When TaFeSb (F-43m) is measured, the band gap is 0.53 eV (room-temperature FTIR reflectance).
Task: estimate the r2SCAN result for half-Heusler TaFeSb.
Answer: calculated electronic band gap 1.08 eV